When triclinic CH3N3O2Se [P-1, No. 2] (keeping the CH3N3O2S lattice) is calculated with HSE06+D3, the calculated Eg^dir is 5.189 eV.
We ran DD-r2SCANH on monoclinic C6Br4S4 [P21/c, No. 14] and found that its calculated Eg^dir is 3.098 eV.
When orthorhombic Al2GaPAs2 [Imm2, No. 44] is calculated with r2SCAN+D4, the calculated Eg^dir is 2.071 eV.
When orthorhombic magnesium gallium tin nitride MgGa2SnN4 [Pmm2, No. 25] (-2.4% [010] uniaxial strain) is calculated with HLE17, the calculated Eg^dir is 0.982 eV.
When Pb4Sn2S3Se3 [Cm] (-0.5% biaxial strain in the (100) plane) is calculated with hybrid DFT (HSE06), the calculated Eg^dir is 0.585 eV, the energy relative to the unstrained structure is 0.276 meV per atom and the mean in-plane stress σ∥ (positive = tensile) is -0.299 GPa.
When cubic thallium ytterbium fluoride TlYbF3 [Pm-3m, No. 221] (keeping the CsYbF3 lattice) is calculated with hybrid DFT (HSE06) (remark: 4f levels left out), the calculated Eg^dir is 5.715 eV and the optical transition energy (median) is 9.576 eV.
We ran PBE0 on SbAsSe4 [P-1] and found that its calculated Eg^dir is 2.192 eV.
We ran HSE12s on rhombohedral Al5NPAs3 [R3m, No. 160] (at a pressure of 6 GPa) and found that its calculated Eg^dir is 0.705 eV.
We ran HSE06+D3 on cubic Xe [Fm-3m, No. 225] and found that its calculated Eg^dir is 7.383 eV and its optical transition energy (median) is 11.57 eV. When Xe (fcc, Fm-3m) is measured, the band gap is 9.3 eV.
When monoclinic C3H3ClN2O3 [P21/m, No. 11] is calculated with HSE12+SOC, the calculated Eg^dir is 4.655 eV and the hole effective mass (harmonic mean over directions) is 3.101 m₀.
We ran TPSSh on tetragonal Cu3PSe4 [I-42m, No. 121] and found that its calculated Eg^dir is 0.827 eV. In the lab, Cu3PSe4 (Pmn21) shows a band gap of 1.35 eV (optical band gap).
We ran r2SCAN0 on trigonal Cd3ZnS3Te [P3m1, No. 156] (at a pressure of 1 GPa) and found that its calculated Eg^dir is 1.565 eV.
We ran revPBE0 on rhombohedral Tl3SO3F3 [R3, No. 146] and found that its calculated Eg^dir is 3.936 eV and its optical transition energy (median) is 8.655 eV.
When orthorhombic C3H3IO2 [Cmce, No. 64] is calculated with r2SCAN+D3(BJ), the calculated Eg^dir is 2.962 eV.
When C20H12F2N4O4 [C2/c] (+1.5% biaxial strain in the (100) plane) is calculated with RS-DDH, the calculated Eg^dir is 3.716 eV.
We ran hybrid DFT (HSE06) on orthorhombic AgC2N3 [Pnma, No. 62] (under biaxial strain of -2.4% in the (100) plane) and found that its calculated Eg^dir is 5.000 eV.
We ran GW (G0W0 from PBEsol) on cubic hafnium oxide HfO2 [Pa-3, No. 205] and found that its calculated Eg^dir is 6.074 eV and its optical transition energy (median) is 10.66 eV. Experimentally, HfO2 (phase not stated) has a smallest direct gap of 5.9 eV.
When trigonal gallium aluminum nitride GaAl2N3 [P3m1, No. 156] is calculated with DFT (PBEsol), the calculated Eg^dir is 2.953 eV. Experiment gives GaAl2N3 (alloy, P63mc) a band gap of 4.87 eV (film, optical transmittance and reflectance).
We ran hybrid DFT (HSE06) on rhombohedral zinc indium gallium selenide Zn3InGaSe6 [R3, No. 146] and found that its calculated Eg^dir is 2.037 eV and its hole effective mass (harmonic mean over directions) is 0.429 m₀.
We ran SCAN+rVV10 on TiS3 [P21/m] and found that its calculated Eg^dir is 0.524 eV. Experiment gives TiS3 (P21/m) a band gap of 1.0 eV.
We ran ωB97X on orthorhombic copper cadmium mercury bromide Cu4CdHgBr8 [Amm2, No. 38] and found that its calculated Eg^dir is 6.293 eV and its optical transition energy (median) is 13.64 eV.
We ran DFT (PBEsol) on monoclinic potassium calcium tin oxide K2CaSnO4 [P2/m, No. 10] and found that its calculated Eg^dir is 2.012 eV.
When PbGe7SeTe7 [Cm] is calculated with hybrid DFT (HSE06), the calculated Eg^dir is 0.725 eV.
When trigonal YGeTaO6 [P312, No. 149] is calculated with DD-r2SCANH, the calculated Eg^dir is 6.090 eV and the optical transition energy (median) is 11.82 eV.